SnIn$_{2}$ZnN$_{4}$ (Pc, no. 7) by r²SCAN => computed E$_{g}$^dir 0.25 eV
Au$_{5}$Sr (F$\bar{4}$3m, no. 216) by r²SCAN => atomic volume 20.5 Å^3/atom [experimental value: Au5Sr (P6/mmm): volume = 21.10 Å³/atom (diffraction)]
Pb$_{2}$InRh$_{3}$ (P$\bar{6}$m2, no. 187) by r2SCAN+rVV10 => net magnetic moment μ 0.00 μ_B/atom
CaZnSe$_{2}$O$_{6}$ (P2$_{1}$/c, no. 14) by r²SCAN => atomic volume 12.8 Å^3/atom
TaCoTe$_{2}$ (P2$_{1}$/c, no. 14) by r2SCAN+rVV10 => density ρ 9.00 g/cm³, formation energy ΔE$_{cp}$ relative to the most competing phases 83 meV/atom, E$_{coh}$ per atom 4.89 eV per atom, electronic density of states at the Fermi level N(E$_{F}$) 0.21 per eV per atom
Cs3AsO4 (I-42m) by r²SCAN (remark: without LO-TO splitting) => highest phonon wavenumber at q = 0 (without LO–TO splitting) 782 cm^-1
SnTc$_{2}$Zr (Fm$\bar{3}$m, no. 225) by GGA-PBE => density ρ 9.66 g/cm³, formation energy ΔE$_{cp}$ relative to the most competing phases 109 meV/atom, E$_{coh}$ per atom 5.98 eV per atom, electronic density of states at the Fermi level N(E$_{F}$) 1.43 per eV per atom
BiBaO$_{2}$Cl (Cmcm, no. 63) by r²SCAN (remark: without LO-TO splitting) => highest phonon wavenumber at q = 0 (without LO–TO splitting) 562 cm^-1